tetragonal oxygen [P4_2/mnm] by HSE06+D3 (remark: doubtful: two programs disagree under rVV10) → cell parameter a 4.604 Å, nearest-neighbor distance averaged over all atoms 1.209 Å, shortest O–X distance (X in the first shell) 1.209 Å, maximum distance from O to its first-shell neighbors 1.209 Å
monoclinic SnZn6Sc6Si2 [C2/m] by DFT-r2SCAN → cell parameter a 7.691 Å, lattice parameter b 13.14 Å, unit-cell edge length c 5.299 Å, mass density 5.204 g/cm^3, nearest-neighbor distance averaged over all atoms 2.639 Å, β (conventional cell) 94.01 degrees
orthorhombic WNb11 [Immm], +1.5% strain applied along the [010] axis by DFT-r2SCAN → cell parameter a 4.584 Å, lattice parameter b 9.442 Å, unit-cell edge length c 9.891 Å, mass density 9.354 g/cm^3, nearest-neighbor distance averaged over all atoms 2.812 Å, shortest W–X distance (X in the first shell) 2.802 Å
C10H14N4NiO10 [P-1], at 2 GPa by rVV10 → cell parameter a 6.507 Å, lattice parameter b 6.651 Å, unit-cell edge length c 8.394 Å, mass density 2.046 g/cm^3, nearest-neighbor distance averaged over all atoms 1.159 Å, shortest C–X distance (X in the first shell) 1.085 Å [lab value: C10H14N4NiO10 (P-1): a = 6.289, b = 8.31, c = 8.462 Å (296 K, X-ray diffraction, on the paper's own axes)]
triclinic C28H18N6 [P-1] by rVV10 → cell parameter a 6.880 Å, lattice parameter b 8.393 Å, unit-cell edge length c 9.809 Å, mass density 1.451 g/cm^3, nearest-neighbor distance averaged over all atoms 1.169 Å, shortest C–X distance (X in the first shell) 1.087 Å [lab value: a = 7.045, c = 9.768 Å (single crystal, 273 K, single-crystal X-ray diffraction, on the paper's own axes)]
V6Cr5Al [Immm] by DFT-r2SCAN → cell parameter a 4.106 Å, lattice parameter b 5.852 Å, unit-cell edge length c 12.44 Å, mass density 6.585 g/cm^3, nearest-neighbor distance averaged over all atoms 2.501 Å
monoclinic Ga10Cu3FeBa2 [Cm], at p = 5 GPa by DFT-r2SCAN → cell parameter a 10.67 Å, lattice parameter b 6.974 Å, unit-cell edge length c 8.101 Å, mass density 7.244 g/cm^3, nearest-neighbor distance averaged over all atoms 2.485 Å, shortest Cu–X distance (X in the first shell) 2.319 Å
monoclinic ZnHgBe2TeSe3 [Cm], biaxially strained by -0.8% in the (001) plane by DFT-r2SCAN → cell parameter a 27.41 Å, lattice parameter b 3.946 Å, unit-cell edge length c 6.911 Å, mass density 5.937 g/cm^3, nearest-neighbor distance averaged over all atoms 2.378 Å, shortest Be–X distance (X in the first shell) 2.234 Å